Computed values

Br6LaNaSr (P3) by r²SCAN => V/N 29.4 Å3/atom
C2N4TaZr5 (P-6m2) by r²SCAN+SOC => N(E) within ~0.4 eV of EF 0.239 states/eV per atom
Ga2AlAsSb2 (I-4m2) by LDA => V/N 21.0 Å3/atom
Se2TeZn3 (I-4m2) by PET-OMat-S+D3(BJ) (machine-learned potential) => bulk elastic modulus 57 GPa
AgLaF4 (P4/mmm) by PBEsol+D3(BJ) => ΔHf -3.13 eV per atom
wakefieldite (yttrium orthovanadate) by GGA-PBEsol => ΔHf -3.10 eV per atom
GeK4P4Si (I222) by HSE => calculated density 2.263 g/cm3, average nearest-neighbour interatomic distance 2.710 Å, lattice parameter a 6.230 Å, lattice constant b 6.904 Å, length of lattice vector c 13.00 Å, average nearest-neighbor distance at the 2-coordinate P site 2.310 Å
TiAl3-type Pd3In (I4/mmm), +2.25% uniaxial strain along [110] by r²SCAN => wavenumber of the lowest-lying optical phonon at the Brillouin zone centre (negative if imaginary) 131.3 1/cm
BeMn3Te4 (Cm) by SevenNet-0+D3(BJ) (machine-learned potential) (remark: doubtful) => ΔHf -0.08 eV per atom
CoPtSi4 (P4/mmm), at 3 GPa by r²SCAN => volumetric change -1.583 %
2H-tungsten diselenide, +3% uniaxial strain along [11-20], other dimensions held by HSE06+D3(BJ) => computed energy band gap 1.41 eV [measured: unstrained WSe2 (layer-type, P63/mmc): band gap = 1.2 eV]
AcScTeO6 (P312), -1% uniaxial strain along [0001] by r²SCANh => V/N 14.6 Å3/atom
ZnCN2 (zinc cyanamide) (R-3m), -2.4% biaxial strain in the (11-20) plane, other dimensions held by HSE06+BSE => n(589 nm) with excitonic effects 2.265
BaZnO2 (barium zincate) (Cmcm) by PBEsol+D3 => V/N 15.0 Å3/atom [measured: BaZnO2 (P3121): volume = 17.00 Å³/atom (diffraction)]
NbTa2W3 (P2/m) by MACE-MPA-0 (machine-learned potential) => wavenumber of the lowest-lying optical phonon at the Brillouin zone centre (negative if imaginary) 98.23 1/cm
Ga2SiSnSr3 (Imm2), +2.25% shear strain between [001] and [100] by HSE (remark: without LO-TO splitting) => highest-frequency Γ mode without LO–TO splitting 276 1/cm